First-principles data

| crystal | space group | case | experiment | method | atomic volume [Å³ per atom] |
|---|---|---|---|---|---|
| BeB2O4 | No. 9 | - | - | r²SCAN | 7.1 |
| VHf2Te2 | No. 139 | no spin | - | r²SCAN+rVV10 | 23.1 |
| CoRbO2 | No. 29 | - | - | PBE+U | 17.5 |
| BiNi3 | No. 194 | - | - | r²SCAN | 13.8 |
| FeO | P-1 | - | FeO (R-3m): volume 10.07 Å³/atom (8 K, diffraction) | r²SCAN+U | 10.4 |
| Fe3Li2SbO8 | No. 8 | - | - | HSE | 10.6 |
| LaTaO6Te | No. 12 | no spin | - | GGA-PBE | 14.0 |
| YLa3Se6 | No. 167 | - | - | r²SCAN+rVV10 | 27.1 |
| Al2CsF7 | No. 63 | - | - | r²SCAN+rVV10 | 13.7 |
| MoVO5 | No. 129 | - | MoVO5 (P4/n): volume 13.30 Å³/atom (diffraction) | r²SCAN+U | 13.8 |
| ScMn3O5H | No. 164 | - | - | r²SCAN+rVV10 | 11.6 |
| As2TeSe2 | No. 36 | - | - | r²SCAN+rVV10 | 29.2 |